DFT results

Task: estimate the r2SCAN result for TiV2C3 (C2/m, #12).
Answer: bulk modulus B0 302 GPa

Q: What does r2SCAN+rVV10 give for PbFCl-type barium bromide fluoride?
A: The bulk modulus B0 is 45 GPa.
Experiment gives it a bulk modulus of 42.5 GPa (Brillouin scattering and ultrasonic).

Q: What does r2SCAN+rVV10 give for In3AlSb4 (P-43m, #215)?
A: The bulk modulus B0 is 49 GPa.

Task: estimate the r2SCAN result for Mn3Ga2Al (Cmmm).
Answer: bulk modulus B0 101 GPa

Task: estimate the r2SCAN result for vuagnatite (CaAlSiO4(OH)).
Answer: bulk modulus B0 146 GPa

Task: estimate the r2SCAN result for CaAgAsO4 (Cmcm, #63).
Answer: bulk modulus B0 96 GPa

Q: What does r2SCAN give for TiCrC2 (P63/mmc)?
A: The bulk modulus B0 is 258 GPa.

Q: What does r2SCAN give for YAl3N4 (Cm, #8)?
A: The bulk modulus B0 is 168 GPa.

Q: What does r2SCAN give for TlBi2F7 (P21/c, #14)?
A: The bulk modulus B0 is 26 GPa.

Task: estimate the r2SCAN result for MgBe2Te3 (Cc, #9).
Answer: bulk modulus B0 50 GPa